KNa2BP2 (I4/mmm) / r²SCANh / atomic volume: 25.7 Å^3/atom
PtZnGe (R-3m) / DFT (PBEsol) / atomic volume: 17.2 Å^3/atom
Ba3YbB8S16 (P422) / r2SCAN meta-GGA / atomic volume: 20.6 Å^3/atom
CuMn2InS4 (Pm) / r2SCAN meta-GGA / atomic volume: 21.3 Å^3/atom
δ-aluminum oxyhydroxide (Pmn21) / HSE06 hybrid DFT / atomic volume: 7.0 Å^3/atom; vs experiment: volume = 7.05 Å³/atom (diffraction)
NaLi2Sn2 (P4/mbm) / r2SCAN meta-GGA / atomic volume: 23.0 Å^3/atom
ThSbTe (P4/nmm) / vdW-DF-cx / atomic volume: 29.2 Å^3/atom
NaBa3SnSb (Pmn21) / r²SCAN+rVV10 / atomic volume: 39.6 Å^3/atom
Mg2OsH6 (P-3m1) / r2SCAN meta-GGA / atomic volume: 10.6 Å^3/atom
cubic rubidium telluride / r2SCAN meta-GGA / atomic volume: 52.1 Å^3/atom
NiAs-type zirconium monotelluride (P63/mmc) / r²SCAN+rVV10 / atomic volume: 23.8 Å^3/atom; vs experiment: volume = 22.75 Å³/atom (diffraction)
Sr3Pb5TeBr14 (P21/m) / HSE06+D3 / atomic volume: 29.6 Å^3/atom
BaTiO3 (P63mc) / r2SCAN meta-GGA / atomic volume: 13.7 Å^3/atom; vs experiment: BaTiO3 (R3m): volume = 12.84 Å³/atom (diffraction)
CsErCdTe3 (Cmcm) / r2SCAN meta-GGA / atomic volume: 37.9 Å^3/atom; vs experiment: volume = 36.59 Å³/atom (293 K, diffraction)
antifluorite potassium telluride / r2SCAN meta-GGA / atomic volume: 45.6 Å^3/atom; vs experiment: volume = 45.15 Å³/atom (diffraction)
SrNiN (P42/mmc) / r²SCAN+rVV10 / atomic volume: 16.4 Å^3/atom
SrNiCuGe (R3m) / DFT (PBEsol) / atomic volume: 19.3 Å^3/atom
SbCO2I3 (P4/mmm) / r²SCAN+rVV10 / atomic volume: 30.7 Å^3/atom
K3MoH9 (P63/mmc) / r²SCAN+rVV10 / atomic volume: 13.7 Å^3/atom
LuTaCN (P4/nmm) / r²SCAN+rVV10 / atomic volume: 12.0 Å^3/atom
Li2OsSi (F-43m) / r2SCAN meta-GGA / atomic volume: 12.1 Å^3/atom
Li(NH3)I (Cmc21) / vdW-DF-cx / atomic volume: 16.3 Å^3/atom
Tl2FeIF4 (Amm2) / r2SCAN meta-GGA / atomic volume: 21.1 Å^3/atom
ZrNCl (R-3m) / r²SCAN+rVV10 / atomic volume: 17.3 Å^3/atom; vs experiment: volume = 17.29 Å³/atom (diffraction)